formula & space group & theory & remark & computed energy band gap [eV] & experimental value \\
\hline
SrPuO2Cl & No. 11 & DFT-r2SCAN & - & 0.63 & - \\
Cs2PtI2Br4 & No. 139 & DFT-HSE06 & - & 1.44 & - \\
K3Sm2TbTe6 & No. 12 & DFT-HSE06 & 4f levels left out & 1.87 & - \\
Y3RuIn & No. 69 & DFT-r2SCAN & - & 0.00 & - \\
Cu2ZrTeSe2 & No. 12 & DFT-HSE06 & - & 0.54 & - \\
Sr6CdSn(BO3)6 & No. 148 & DFT-HSE06 & - & 5.58 & - \\
BaBi4Cu3O12 & No. 204 & DFT-HSE06 & - & 0.00 & - \\
Mg2Zr2NiPtZn2 & No. 115 & DFT-r2SCAN & - & 0.00 & - \\
cupric fluoride & No. 65 & r2SCAN+U & - & 2.73 & - \\
LaHfCu10 & No. 47 & DFT-r2SCAN & - & 0.00 & - \\
TlCu(CO3)(OH) & No. 176 & r2SCAN+rVV10 & - & 1.54 & - \\
Ce2TiTaN5 & No. 36 & DFT-r2SCAN & - & 0.00 & - \\
CaSc2HfO6 & No. 146 & DFT-HSE06 & - & 6.34 & - \\
ordered W0.5Mo0.5S2 & No. 35 & GW (G0W0@r2SCAN) & - & 1.51 & W0.5Mo0.5S2 (alloy, P63/mmc): band gap 1.4 eV (photoluminescence at ambient conditions) \\
Sr2GeO4 & Fddd & DFT-HSE06 & - & 5.23 & - \\
LaNiTeO6 & C2 & DFT-HSE06 & - & 2.39 & - \\
Ag2CdSiSeS3 & Cm & DFT-HSE06 & - & 1.86 & - \\
Na2UBr6 & No. 162 & DFT-HSE06 & - & 3.11 & - \\
Y3RuPt2InSn2 & No. 38 & DFT-HSE06 & - & 0.00 & - \\
Sc2Ir5GaB2 & No. 127 & DFT-r2SCAN & - & 0.00 & - \\
Mg4IrBi & No. 15 & DFT-HSE06 & - & 0.00 & - \\
Ba2ErPuO6 & No. 12 & DFT-HSE06 & 4f levels left out & 3.13 & - \\
Ir2Ga9 & No. 7 & DFT-r2SCAN & - & 0.00 & band gap 0 eV (a metal, no gap) \\
CaNi2CuGa4 & No. 166 & DFT-r2SCAN & - & 0.00 & - \\